Calculated properties

lanthanum bismuth antimonide La2BiSb2 in Immm, orthorhombic
functional: HSE06
calculated band gap: 0.00 eV

BiTeI in P3m1
functional: DSH
calculated band gap: 1.76 eV
measured: band gap = 0.38 eV (trigonal layered ambient-pressure phase)